Computed values

Within PBEsol, SnP (#107) is found to have a DOS within ~0.2 eV of E_F of 0.250 states/eV per atom and a Fermi velocity averaged over the Fermi surface of 13.57 10⁵ m/s.
B substituting for C (next to 3 Nb and 3 Ta) in Ti2NbTa2C5 (#160) (20% B) was studied in WC, where its DOS within ~0.4 eV of E_F equals 0.304 states/eV per atom.
Within PBEsol, Cd2TeSe (P-4m2) is found to have an atomic volume of 30.9 Å3/atom.
Within PBEsol, a neutral N vacancy (next to 4 Ga) in Ga2AlN3 (#186) (48-atom cell, from the pure elements) is found to have a defect formation enthalpy ΔH_f of 3.59 eV.
Within PBE+D3(BJ), Nb substituting for Ta in TaMoSe4 (#187) (1 in 4) is found to have a lattice constant a of 3.351 Å, a lattice constant c of 12.64 Å, an average nearest-neighbor distance at the 6-coordinate dopant site of 2.582 Å and a lattice volume change on a per-atom basis of -0.146 %.
A neutral Si vacancy in 2H-SiC (P63mc) (36-atom cell) was studied in PBEsol, where its average displacement of first-nearest-neighbor atoms away from the defect site equals 0.180 Å and its maximum atomic displacement in the host lattice equals 0.190 Å.
The (0001) surface of Mn3Sn (P63/mmc) (8.5 Å film) was studied in PBEsol, where its net magnetic moment μ equals 1.62 μB/atom.
Within PET-OMat-S (machine-learned potential), InGa4Sb5 (Cm) is found to have an atomic volume of 31.3 Å3/atom.
The (010) surface of CoFe (#11) (11.8 Å film) was studied in WC, where its net magnetic moment μ equals 2.20 μB/atom.
Within PBEsol, PbCd2Sn2S5 (I4/mmm) is found to have an atomic volume of 23.4 Å3/atom.
A nanosheet of rhombohedral BiI3 (2 layers) was studied in vdW-DF, where its theoretical electronic band gap equals 2.51 eV. Experiment gives BiI3 (6-layer polytype, R-3) a band gap of 2.8 eV (film, 1 layer, scanning tunnelling spectroscopy).
Na substituting for Hf in HfZrC (Pmn21) (1 in 8) was studied in r2SCAN, where its DOS within ~0.4 eV of E_F equals 0.607 states/eV per atom.
ordered PbSi1.5Ge2.5 (#44) was studied in LDA, where its DOS within ~0.4 eV of E_F equals 0.063 states/eV per atom.
Within PBEsol, the (110) surface of rock salt ZrC (9.9 Å film) is found to have a DOS within ~0.2 eV of E_F of 0.335 states/eV per atom.
The (110) surface of TaVRu2 (#123) (8.3 Å film) was studied in LDA, where its theoretical electronic band gap equals 0.00 eV.
Within r2SCAN+rVV10, ordered Al0.5Ga0.5P (#8) (remark: doubtful: it includes the strain energy of another functional's geometry) is found to have a ΔH_f of -0.62 eV per atom.
ordered Sc0.5Ga0.5N (#59) was studied in revPBE, where its theoretical electronic band gap equals 1.54 eV.
Within RPBE, ordered Ba0.5Sr0.5Si2 (#20) (remark: doubtful: it includes the strain energy of another functional's geometry) is found to have a ΔH_f of -0.33 eV per atom.
In substituting for Ge (site 1 of 2) in YGe2NbO8 (#82) (1 in 4) was studied in PET-OMat-S (machine-learned potential), where its substitution energy E_sub equals 1.37 eV.
Within BLYP, CaSrZr2O6 (#38) is found to have a theoretical electronic band gap of 3.67 eV.
Mn3IrN (#221) was studied in PBEsol (remark: doubtful), where its DOS within ~0.4 eV of E_F equals 1.263 states/eV per atom.
Within PBE, a neutral O vacancy (next to 1 Al and 1 Cu) in Cu3In2AlO6 (#12) (36-atom cell) is found to have a maximum atomic displacement in the host lattice of 0.365 Å.
Al6AsPN4 (#8) was studied in BLYP (remark: doubtful: it includes the strain energy of another functional's geometry), where its energy of mixing ΔE_mix (reference states: Al3PN2 and Al3AsN2, both in space group Cmc21) equals 1.841 meV per atom.
Si8Ge3C5 (#119) was studied in MACE-MPA-0 (machine-learned potential) (remark: doubtful: the cell and its end members may not have kept one structure), where its energy of mixing ΔE_mix (reference states: SiC and SiGe, both in space group F-43m) equals 387.0 meV per atom.